DFT results

## zinc-blende MgSe (space group F-43m)
DFT (r2SCAN) results
incompressibility: 50 GPa
experiment: MgSe (Fm-3m): bulk modulus 62.8 GPa (powder, energy-dispersive X-ray diffraction under pressure)

## Rb2PbZnF6 (space group Fm-3m), on the lattice of Rb2CdZnF6
DFT (PBEsol) results
theoretical VBM–CBM gap: 3.73 eV

## L12 Co3Pt
DFT (PBEsol) results
incompressibility: 236 GPa

## WIr2Ni (space group P4/mmm)
r2SCAN+rVV10 results
electronic DOS in a window of about ±0.2 eV centered on the Fermi energy: 0.923 states/eV per atom
avg. Fermi velocity vF: 3.010 10⁵ m/s

## GaRu2Y2 (space group Immm)
SevenNet-0 (machine-learned potential) results
incompressibility: 114 GPa

## Co4NiTa (space group F-43m)
hybrid DFT (HSE06) results
ΔHf: -0.03 eV per atom

## TaZrPb2O6 (space group R3m)
AM05 results
electronic DOS in a window of about ±0.2 eV centered on the Fermi energy: 0.422 states/eV per atom

## Al2Ag3La (space group Cmmm)
DFT (r2SCAN) results
lattice parameter c: 4.498 Å
density: 7.093 g/cm3
mean nearest-neighbour (NN) spacing: 2.815 Å

## AlIn3N2SbP (space group Cm)
PET-OMAD-S (machine-learned potential) results
average volume per atom: 20.5 Å^3/atom

## Ag2CO3 (space group P21/m), -0.75% biaxial strain in the (010) plane
hybrid DFT (HSE06) results
lowest optical phonon frequency at Γ (imaginary shown as negative): 19.86 cm^-1

## HgTe (space group P42/mnm)
DFT-LDA results
average volume per atom: 35.5 Å^3/atom
experiment: HgTe (F-43m): volume 34.01 Å³/atom (diffraction)

## Ga5In2N7 (space group R3m)
hybrid DFT (HSE06) results
theoretical Eg^dir: 1.367 eV
mh* (harmonic average over directions): 0.553 m₀

## Au6Cu (space group P4/mmm)
hybrid DFT (HSE06) results
electronic DOS in a window of about ±0.2 eV centered on the Fermi energy: 0.213 states/eV per atom

## SO3 (space group P21/c)
optB88-vdW results
average volume per atom: 12.9 Å^3/atom
experiment: volume 13.78 Å³/atom (diffraction)

## IrNiCu4 (space group P4/mmm)
r2SCAN+rVV10 results
average volume per atom: 11.7 Å^3/atom

## Au3Sc2Ca (space group P4/mmm)
SCAN+rVV10 results
electronic DOS in a window of about ±0.2 eV centered on the Fermi energy: 0.586 states/eV per atom